Simulation summary

Crystal & Space group & System & Functional & Result & lab value \\
\hline
WB2 & R-3m & (10-11) surface, 12.3 Å film & PET-OMat-S (machine-learned potential) & surface energy σ 2.78 J/m^2 & - \\
Fe5S4 & I4/m & - & DFT-PBEsol & DOS within ~0.4 eV of EF 0.896 states/eV per atom; spin polarisation near the Fermi level 6.55 %; maximum local spin moment 0.945 μ_B & - \\
Sr4SnP & P4/mmm & - & r2SCAN+D3(BJ)-ATM+SOC & DOS within ~0.2 eV of EF 0.410 states/eV per atom & - \\
LaAl3S6 & R3 & - & hybrid DFT (HSE06) & VRH shear modulus G 31.05 GPa; aggregate Young's modulus Y (VRH) 82.43 GPa; Poisson's ratio (Voigt–Reuss–Hill average) 0.327; longitudinal sound velocity vl (polycrystalline) 5.843 km/s; S-wave velocity of the polycrystalline material 2.961 km/s; ΘD (elastic) 368.2 K & - \\
ordered PtS0.8Se1.2 & P-3m1 & - & optB88-vdW & computed energy gap between occupied and unoccupied states 0.034 eV & - \\
Ti2W2CN & I-4m2 & (100)-oriented surface, t_film = 4.2 Å & vdW-DF & DOS within ~0.2 eV of EF 0.744 states/eV per atom & - \\
CuBS2 & I-42d & Li substituting for B (LiB), 1-in-10 replacement & r2SCAN+D3(BJ) & computed largest eigenvalue gap in the neighborhood of the Fermi level 2.147 eV; computed energy gap between occupied and unoccupied states 0.000 eV & undoped CuBS2 (I-42d): band gap = 3.61 eV (powder, UV-Vis diffuse reflectance) \\
CuIrIn4 & P4/mmm & - & MS-PBEl & DOS within ~0.4 eV of EF 0.413 states/eV per atom & - \\